Calculated properties

LiZnB2 [P-6m2] (at 6 GPa) was studied in GGA-PBE, where its volume equals 10 Å³ per atom.
Within GGA-PBE, Zr$_3$Si$_3$N$_8$ [R$\bar{3}$m] is found to have a formation energy of -1.0 eV per atom.
Co$_6$ZrGe$_6$ [P6/mmm] (+1.5% (0001) biaxial strain) was studied in GGA-PBE, where its calculated band gap equals 0.0 eV.
Within r²SCAN, Co$_2$BaAs$_2$O$_8$ [R$\bar{3}$] is found to have a largest spin moment on one atom of 2.690 μB. Experimentally, it has an ordered moment of 2.5 μB (single crystal, for Co, 1.8 K, VSM).
Within GGA-PBE, Nb$_2$Se$_3$Te [P3m1] is found to have a density of states within about 0.4 eV of the Fermi level of 0.633 states/eV per atom.
Within GGA-PBE, TiHfGe$_2$ [P2$_1$/m] (fixed HfTiSi$_2$ cell) is found to have a density of states at the Fermi level of 0.187 states/eV per atom.
Cu$_2$CaSr$_2$Bi$_2$O$_8$ [I4/mmm] (pressurized to 4.5 GPa) was studied in PBE+D3(BJ), where its lattice constant a equals 3.687 Å, its lattice constant c equals 30.19 Å, its density equals 7.188 g/cm³, its mean distance to the nearest neighbour equals 2.139 Å, its shortest distance from Bi to its first shell of neighbours equals 2.056 Å and its longest distance from Bi to its first shell of neighbours equals 2.056 Å. In experiments on Cu2CaSr2Bi2O8 (2212, I4/mmm) at ambient pressure, the density is 6.4 g/cm³. In experiments on Cu2CaSr2Bi2O8 (I4/mmm) at ambient pressure, a = 3.825, c = 30.82 Å (powder X-ray diffraction).
Within MACE-MPA-0 (machine-learned potential), Al$_5$Lu [P6/mmm] is found to have a bulk modulus of 79 GPa.
Within WC, BiO$_2$ [I4$_1$/amd] (remark: doubtful: it includes the strain energy of another functional's geometry) is found to have an energy relative to the fluorite structure of -43.12 meV/atom.
Sn$_3$GeSi$_2$N$_8$ [Pm] (ε$_{biax}$ = +1.6% in the (010) plane, all other strains zero) was studied in GGA-PBE (remark: doubtful), where its hole mass (harmonic mean over directions) equals 2.072 m_e.
Within GGA-PBE, Rh2AgCu3 [Pm] is found to have a density of states within about 0.2 eV of the Fermi level of 0.879 states/eV per atom.
Within LDA, YGa3Al4N8 [Pm] is found to have an electron effective mass of 0.26 electron masses.
Within MACE-MPA-0 (machine-learned potential), NbTaO$_5$ [Pmm2] is found to have a formation energy of -2.9 eV per atom.
Within PET-OMat-S (machine-learned potential), CuPt-type AgPt is found to have a volume of 16 Å³ per atom.
Ni$_3$RuGe$_2$Si$_2$ [Pm] was studied in GGA-PBEsol, where its lattice constant a equals 5.486 Å, its lattice constant b equals 3.103 Å, its lattice constant c equals 6.041 Å, its density equals 7.727 g/cm³, its mean distance to the nearest neighbour equals 2.332 Å and its β of the conventional cell equals 90.08 °.
Within GGA-PBE, Al$_2$CuAgS$_4$ [I$\bar{4}$] is found to have an elastic Debye temperature of 335.7 K.
Within revPBE, Ag$_2$Ni [I4/mmm] is found to have a volume of 16 Å³ per atom.
Ga$_3$InY$_2$N$_6$ [P31m] (-1% (0001) biaxial strain) was studied in PET-MAD-S 1.6 (machine-learned potential), where its volume equals 14 Å³ per atom.
ZnSiP$_2$ [I$\bar{4}$2d] (fixed ZnGeP$_2$ cell) was studied in HSEsol, where its calculated band gap equals 2.2 eV. Measurements on unstrained ZnSiP2 (chalcopyrite, I-42d) find a band gap of 2.15 eV (single crystal, 77 K, pseudodirect, lowest of three valence bands, polarized optical absorption).
Within rigid-ion Morse (force field), Sn$_3$SiO$_8$ [Cmmm] (pressurized to 20 GPa) is found to have a volume of 10 Å³ per atom.
HfTiNbN3 [I4mm] was studied in GGA-PBE, where its density of states within about 0.2 eV of the Fermi level equals 0.362 states/eV per atom, its Drude plasma energy (mean over directions) equals 7.038 eV, its Drude plasma energy (in the basal plane) equals 8.488 eV, its resistivity times mean free path, ρλ (mean over directions) equals 7.969 10⁻¹⁶ Ω m² and its resistivity times mean free path, ρλ (in the basal plane) equals 5.570 10⁻¹⁶ Ω m².
Within PBE+D3, rocksalt NaBr [Fm$\bar{3}$m] is found to have a hole mass (harmonic mean over directions) of 1.003 m_e.
Within PET-MAD-S 1.6+D3(BJ) (machine-learned potential), Ga$_3$InS$_4$ [P3m1] is found to have a shear modulus (Hill average) of 21.50 GPa, a Young's modulus (Hill average) of 54.22 GPa, an elastic constant C11 of 107.9 GPa, an elastic constant C12 of 35.17 GPa, an elastic constant C13 of 12.47 GPa and an elastic constant C33 of 44.65 GPa.
Within PET-MAD-S 1.6 (machine-learned potential), Pd$_3$Rb$_2$Se$_4$ [Fddd] (under uniaxial strain of +1% in the [010] direction) is found to have an energy relative to the unstrained cell of 0.205 meV/atom and a uniaxial stress, positive in tension of 0.234 GPa.